[DFT-PBE] Hf2CN (space group P-3m1), (10-10) facet, d_slab = 8.2 Å: work function = 3.34 eV
[DFT (r2SCAN)] ordered Sn0.3Ge0.4Si0.3 (space group Cm), Al_Si defect (site 2 of 3), site fraction 1/9 (remark: doubtful: the k-mesh, or the interpolation on it, may be too coarse): substitution energy = 0.16 eV
[LAK] KBiS2 (space group R-3m), (11-20) surface, 6.1 Å film: ionization energy = 4.38 eV
[DFT (r2SCAN)] TiNiSi2 (space group Pmmn), (0 0 1) facet, d_slab = 14.5 Å (remark: doubtful: it includes the strain energy of another functional's geometry): surface energy = 1.24 J/m2
[DFT (LDA)] ordered InTe0.5Se0.5 (space group P1), S_Se defect (site 3 of 4), site fraction 1/8 (remark: doubtful: it includes the strain energy of another functional's geometry): substitution energy = -0.22 eV
[DFT-PBE] wurtzite ZnS (space group P6_3mc), (10-10) facet, d_slab = 13.3 Å: calculated band gap = 2.19 eV; vs observed: bulk ZnS (2H, P63mc): band gap 3.91 eV (2 K, gap at Gamma)
[DFT (LDA)] TiSnS4 (space group P2/m), two-dimensional crystal, 1 ML: work function = 6.49 eV
[DFT-PBEsol] TiNb2Mo4 (space group Cm), Sn_Nb defect (14-fold site), site fraction 1/8: lattice constant a = 4.545 Å, lattice constant b = 3.164 Å, lattice constant c = 15.82 Å, mean distance from the doped site to its 14 nearest neighbours = 2.994 Å, change in volume per atom = 0.707 %
[Tersoff (force field)] B4 ZnO: volume = 11.8 Å³/atom; vs observed: volume 11.90 Å³/atom (298 K, diffraction)
[DFT (r2SCAN)] Mo2WO9 (space group Cmmm): bulk modulus = 182 GPa
[PBE+D3] BiSb3Se2Te4 (space group Pm), two-dimensional crystal, 2-layer slab (remark: doubtful): ionization energy = 4.55 eV
[DFT-PBEsol] Mg4SnSiO8 (space group F-43m): mean electronic relative permittivity = 3.449, long-wavelength refractive index (mean over directions) = 1.857, birefringence (extraordinary less ordinary index) = 0.000
[DFT (r2SCAN)] RuNi (space group R-3m), (10-10) facet, d_slab = 4.5 Å: work function = 4.74 eV
[DFT-PBE] Ti2Pt2SiGe (space group P-4m2): energy of mixing from TiPtGe and TiPtSi in the F-43m structure = -0.447 meV/atom
[DFT-PBEsol] Li3GaAl2O6 (space group C2/m), (100) surface, 8.7 Å film: mean distance to the nearest neighbour = 1.868 Å, distance between the film's outermost nuclei = 7.212 Å, shortest distance between two atoms = 1.690 Å
[DFT-PBE] anatase-type ZrO2, (0 0 1) facet, d_slab = 10.8 Å: mean distance to the nearest neighbour = 2.078 Å, distance between the film's outermost nuclei = 9.056 Å, shortest distance between two atoms = 2.072 Å
[PBE+D3(BJ)] PtS2 (space group P-3m1), sheet, 1 layer: mean electron effective mass = 0.39 m_e
[DFT-PBE] GaScO3 (space group C2/m): density = 4.433 g/cm³, mean distance to the nearest neighbour = 1.909 Å, lattice constant a = 12.97 Å, lattice constant b = 3.198 Å, lattice constant c = 6.013 Å, β of the conventional cell = 102.4 °
[PBE+D4] CaF2 (space group I4/mmm), neutral Cu interstitial, under +1% of biaxial strain in the (001) plane, 24-atom cell: net spin moment of the cell = 1 μB, largest spin moment on one atom = 0.755 μB
[DFT-PBEsol] Al2NP (space group P3m1), (11-20) facet, d_slab = 8.7 Å: ionization energy = 5.08 eV
[DFT-PBE] MgScAlO4 (space group R3m), Ge_Al defect, +0.5% biaxial strain in the (0001) plane (indexed on the ordered cell), 1 in 4: lattice constant a = 3.285 Å, lattice constant c = 25.31 Å, mean distance from the doped site to its 5 nearest neighbours = 1.992 Å, change in volume per atom = 1.410 %
[r²SCAN+rVV10] HfZr2TiSe8 (space group P2/m) (remark: doubtful: it includes the strain energy of another functional's geometry): formation energy = -1.49 eV/atom
[DFT-PBEsol] Al (space group Fm-3m), (0 0 1) facet, d_slab = 18.1 Å: mean distance to the nearest neighbour = 2.814 Å, distance between the film's outermost nuclei = 15.81 Å, shortest distance between two atoms = 2.805 Å
[MACE-MPA-0 (machine-learned potential)] Rb2H4ZnCdO2I6 (space group P1): transverse speed of sound in a polycrystal = 0.824 km/s, elastic Debye temperature = 85.47 K